Simulation summary

| Crystal | Symmetry | Theory | Remark | ΔHf [eV atom⁻¹] | experiment |
|---|---|---|---|---|---|
| TaVC2 | P-6m2, No. 187 | SevenNet-l3i5 (machine-learned potential) | - | -0.18 | - |
| Ti3CdN | Pm-3m, No. 221 | PET-OMat-S (machine-learned potential) | - | -0.84 | - |
| A15 Zr3Sn | - | DFT-PBE | doubtful: it includes the strain energy of another functional's geometry | -0.36 | - |
| Li2PdH2 | I4/mmm, No. 139 | DFT-r2SCAN | - | -0.47 | - |
| TaNbMoC2 | R3m | DFT-PBEsol | - | -0.50 | - |
| CaCN2 | R-3m, No. 166 | SevenNet-l3i5 (machine-learned potential) | - | -0.96 | formation enthalpy -85 kcal/mol (298 K) |
| PbZnS2 | P-4m2, No. 115 | DFT-PBE | - | -0.50 | - |
| HfSiC2 | P3m1, No. 156 | DFT-r2SCAN | doubtful | -0.21 | - |
| AgCu2In | P-6m2, No. 187 | rev-vdW-DF2 | - | 0.20 | - |
| WTiC2 | P-6m2, No. 187 | SevenNet-0 (machine-learned potential) | - | -0.35 | - |
| BInN2 | I-42d, No. 122 | PET-OMAD-S (machine-learned potential) | - | -0.39 | - |
| Pb2SnSe2Te | I4/mmm, No. 139 | SCAN | doubtful: it includes the strain energy of another functional's geometry | -0.46 | - |
| silver subfluoride (Ag2F) | - | PW91 | - | -0.72 | formation enthalpy -211 kJ/mol (298.15 K) |
| CaGaO | P4/nmm | DFT (LDA) | doubtful: it includes the strain energy of another functional's geometry | -1.94 | - |
| ordered Sc0.5Al0.5N | P-4m2, No. 115 | DFT-PBEsol | - | -1.50 | - |
| Ti3InN | Pm-3m, No. 221 | PET-OMAD-S (machine-learned potential) | - | -1.01 | - |
| ZrSiC2 | P63mc | revPBE | doubtful: it includes the strain energy of another functional's geometry | -0.01 | - |
| CaCu2Si2 | I4/mmm, No. 139 | PET-OMAD-S (machine-learned potential) | - | -0.46 | - |
| NbZr2CN2 | P3m1, No. 156 | DFT-r2SCAN | - | -1.49 | - |
| Ga2AlP2As | P3m1, No. 156 | MACE-MPA-0 (machine-learned potential) | - | -0.45 | - |
| K4Br3F | Pm-3m | r²SCAN+D3(BJ) | doubtful: it includes the strain energy of another functional's geometry | -2.25 | - |
| ordered W0.5Mo0.5N | P-6m2, No. 187 | r²SCAN+SOC | doubtful: it includes the strain energy of another functional's geometry | -0.35 | - |
| SrLi | Pm-3m, No. 221 | DFT-r2SCAN | - | 0.01 | - |
| WSiC2 | P3m1, No. 156 | r²SCAN+D3(BJ)-ATM | - | 0.16 | - |
| antifluorite Rh2P | - | DFT-r2SCAN | - | -0.85 | - |
| AlNbRu2 | P4/mmm, No. 123 | MACE-MPA-0 (machine-learned potential) | - | -0.57 | - |
| ScGaAl2N4 | R3m, No. 160 | DFT-PBEsol | - | -1.21 | - |
| HfWAlC | P-6m2, No. 187 | DFT-PBEsol | - | -0.41 | - |
| MgSiO3 | R-3c, No. 167 | DFT-PBEsol | - | -2.63 | MgSiO3 (enstatite, Pbca): formation enthalpy -1550 kJ/mol, or -3.2129 eV/atom (298 K) |
| Ti4C3N | Pm-3m, No. 221 | DFT-PBEsol | - | -1.21 | - |
| L10 AuCu | P4/mmm, No. 123 | DFT-PBEsol | - | -0.06 | formation enthalpy -18 kJ/mol (at 320 K, by liquid tin solution calorimetry) |
| HfZrTi2N4 | I-4m2, No. 119 | DFT-r2SCAN | - | -1.89 | - |